Computed values

r2SCAN run on Dy₂Fe₁₄Al₃ (0001) surface (No. 166) finished: surface energy per unit area = 1.94 J/m^2
RPBE run on Ru₅Ir₇ (No. 8) finished: RPBE-calculated nitrogen adsorption energy ΔE_N* = -0.89 eV
PBEsol run on isoferroplatinum (FePt₃) finished: volume per atom = 14.3 Å³/atom [experiment: volume = 14.42 Å³/atom (diffraction)]
DD-r2SCANH with spin-orbit coupling run on BaCu₂GeSe₄ (No. 152) finished: minimum direct energy gap less the fundamental gap with the dielectric-dependent hybrid DD-r²SCANH = 0.00 eV
PBEsol run on Y₅Al₂O₂ (No. 74) finished: calculated bandgap = 0.00 eV
r2SCAN run on CuAlTeSe (I212121) finished: calculated bandgap = 1.20 eV
r2SCAN+U run on rutile GeO2 (P42/mnm) finished: theoretical density = 6.22 g/cm³, energy above the convex hull of competing phases = -472 meV per atom [experiment: density = 6.279 g/cm³ (rutile structure, 298 K)]
r2SCAN run on Cu₄BiP₁₀ (11-20) surface (No. 160) finished: surface energy per unit area = 0.63 J/m^2
r2SCAN0 run on LiCa₂₄Mg₇O₃₂ (No. 69) finished: volume per atom = 12.6 Å³/atom
r2SCAN+U+rVV10 run on Ni₇RhO₁₆ (No. 164) finished: enthalpy of formation = -0.67 eV/atom
r2SCAN run on HfZr₅N₅ (No. 12) finished: surface energy of the most stable facet and termination in the N-rich limit = 1.58 J/m^2, WF of the most easily formed facet in its most stable termination at the nitrogen-rich chemical potential limit = 2.83 eV
PBEsol run on Nb₃B₂ (301) surface (No. 127) finished: work function φ = 4.06 eV [experiment: Nb3B2 (P4/mbm): work function = 3.35 eV (extrapolated to 0 K from linear high-temperature dependence)]